chalcopyrite silver aluminium selenide, uniaxial [001] strain of -0.5% | HSE03 | calculated E_g 2.13 eV [experiment: unstrained AgAlSe2 (chalcopyrite, I-42d): band gap = 2.55 eV]
cubic titanium(IV) sulfide (Fd-3m), sheared by +3.38% between the [001] and [110] axes | HSE12s | calculated E_g 0.19 eV [experiment: unstrained TiS2 (C6 (CdI2 type), P-3m1): optical gap = 0.7 eV (298 K, near-stoichiometric, slightly Ti-rich)]
CsKH2Cl4 (I422), on the lattice of CsKH2Br4 | DFT-HSE06 | calculated E_g 6.16 eV
Al3NiRh intermetallic (P3m1) | DFT-HSE06 | calculated E_g 0.00 eV
HgBe3S3Te (P3m1) | DFT-r2SCAN | calculated E_g 0.80 eV
ZnTl2CdF6 (P4/mmm), at 3 GPa | DFT-HSE06 | calculated E_g 5.13 eV
calcium zirconium oxide (CaZrO3) (R-3c) | WC | calculated E_g 3.87 eV
ordered K2LiAl0.5Ga0.5P2 (I222), at a pressure of 8 GPa | PBE0 | calculated E_g 3.45 eV
Ti4VIn3 (I4/mmm), +3% uniaxial strain along [100] | DFT-HSE06 | calculated E_g 0.00 eV
La3Ag2NiSn3 intermetallic (P-62m) | DFT-HSE06 | calculated E_g 0.00 eV
BaTiSn2O6 (P4mm) | DFT-HSE06 | calculated E_g 2.48 eV
K2CP2 (I4/mmm) | DFT-PBEsol | calculated E_g 1.47 eV
thallium manganese hafnium fluoride Tl4MnHfF12 (R-3m), at a pressure of 6 GPa | LAK | calculated E_g 1.83 eV
hcp copper (P63/mmc) | SCAN | calculated E_g 0.00 eV [experiment: Cu (Fm-3m): band gap = 0 eV (a metal, no gap)]
LiGeBiTe3 (P3m1) | rev-vdW-DF2 | calculated E_g 0.95 eV
C6Al2Cl10N2S4 (P-1), -2% uniaxial strain along [001] | DD-r2SCANH | calculated E_g 2.50 eV
vanadium cobalt germanide VCoGe2 (P4/nmm), +1% isotropic strain within the (001) plane | HISS | calculated E_g 0.00 eV
tungsten telluride WTe3 (Cmcm) | HISS+SOC | calculated E_g 0.00 eV
LuNi4Ga2Al intermetallic (R-3m), -0.5% isotropic strain within the (10-10) plane | DFT-PBEsol | calculated E_g 0.00 eV
Zn3STe2 (C222), -2.25% isotropic strain within the (001) plane | mTASK | calculated E_g 1.51 eV
Ti4Ru2NiAl9 intermetallic (P4mm) | HISS | calculated E_g 0.00 eV
ordered Ge0.5Si2Sn0.5C2 (Cm) | DFT-PBEsol | calculated E_g 0.00 eV
Cd3S2Te (Cm), +4.5% isotropic strain within the (001) plane | PBE0-1/3 | calculated E_g 2.55 eV
ordered PbS0.25Te0.75 (R-3m), ordering with R3m symmetry, 12% of pairs unlike | DFT-HSE06 | calculated E_g 0.83 eV